Simulation summary

crystal  space group  case  observed  method  computed bandgap energy [eV]
triclinic Ag2GaBTeSe3  P1  -  -  hybrid DFT (HSE06)  1.8
orthorhombic BaO2  Cmcm  -2.4% uniaxial strain parallel to [010]  -  DFT (LDA)  2.5
tetragonal ordered AlP0.2As0.8  I-4  -  -  GW (G₀W₀@HSE06)  2.3
tetragonal ZrPd2Au  I4/mmm  -  -  HISS+SOC  0.0
Ta4GeSi7  Pmm2  -  -  DFT (LDA)  0.0
AgP2  P21/c  -1% biaxial strain in the (100) plane  -  SCAN+rVV10  0.7
LaRuSi3  I4mm  -  band gap = 0 eV (a metal, no gap)  DFT (PBEsol)  0.0
tetragonal MgGa2Se4  P-42m  with the lattice vectors of MgAl2Se4  unstrained MgGa2Se4 (defect chalcopyrite-like, tetragonal, I-4): band gap = 2.96 eV (powder, 300 K, UV-Vis-NIR diffuse reflectance)  revPBE0  3.0
cubic LiCuSe  F-43m  with the lattice vectors of LiCuS  -  SG4  0.9
Na8SeO3  Pm-3m  -  -  DFT (LDA)  1.7
trigonal MoTaNb2C2  P3m1  -  -  r2SCAN+rVV10  0.0
monoclinic YScSeS  Cm  -  -  AM05  0.0